crystal; symmetry; case; method; remark; result; observed
Ge₂LaRu₂; I4/mmm, No. 139; +1% biaxial strain in the (110) plane; PBEsol; -; "lattice parameter along the a axis 4.278 Å; length of lattice vector c 10.15 Å; mass density 8.691 g/cm3; avg. NN distance rNN 2.608 Å; smallest first-neighbour distance of lanthanum 3.301 Å; maximum distance from La to its first-shell neighbors 3.701 Å"; unstrained Ge2LaRu2 (CeAl2Ga2 type, I4/mmm): a = 4.288, c = 10.133 Å
SeSn₂Te; R-3m, No. 166; -; PBE; -; "lattice parameter along the a axis 4.410 Å; length of lattice vector c 21.55 Å; mass density 6.093 g/cm3; avg. NN distance rNN 3.083 Å; smallest first-neighbour distance of tellurium 3.186 Å; maximum distance from Te to its first-shell neighbors 3.186 Å"; -
SbSe₄V; P-6m2, No. 187; +3% biaxial strain in the (11-20) plane; PBE+D3(BJ); -; atomic volume 23.3 Å3/atom; -
Li2TaNbO6; C2; -1.5% biaxial strain in the (001) plane; HSE06@PBE; -; theoretical band gap 5.56 eV; -
AlAsIn₃P₃; Amm2, No. 38; at 1 GPa; r²SCAN; -; mean density of states in a window of roughly ±0.2 eV centred on EF 0.475 states/eV per atom; -
MoS₂Te₂V; P3m1, No. 156; -1.5% uniaxial strain along [1-100]; PBE+D3(BJ); -; "lattice parameter along the a axis 3.295 Å; length of lattice vector c 12.78 Å; mass density 6.383 g/cm3; avg. NN distance rNN 2.473 Å; smallest first-neighbour distance of sulfur 2.321 Å; maximum distance from S to its first-shell neighbors 2.417 Å"; -
Cr3TaCN3; P3m1; -; PBEsol; -; atomic volume 8.7 Å3/atom; -
Pb; Fm-3m; -; MEAM (force field); -; atomic volume 30.3 Å3/atom; volume = 30.33 Å³/atom (diffraction)
TlSe-type GaInTe₂; I4/mcm, No. 140; -; rev-vdW-DF2; -; formation energy per atom -0.29 eV atom⁻¹; -
ClO₄PSn₂; Ama2, No. 40; +0.8% biaxial strain in the (001) plane; PBEsol; -; theoretical band gap 2.49 eV; -
LaMnSi₂; Cmcm, No. 63; -3% biaxial strain in the (100) plane; PET-OMat-S (machine-learned potential); -; "total energy per atom referenced to zero strain 20.47 meV/atom; mean in-plane stress (negative in compression) -6.165 GPa"; -
As₂Nb; I4/mmm, No. 139; on the lattice of NbSi2; PBE; without LO-TO splitting; ω_max(Γ) 258 cm^-1; unstrained As2Nb (monoclinic, C2/m): highest zone-centre phonon = 300 cm⁻¹ (single crystal, 10 K, polarized Raman scattering)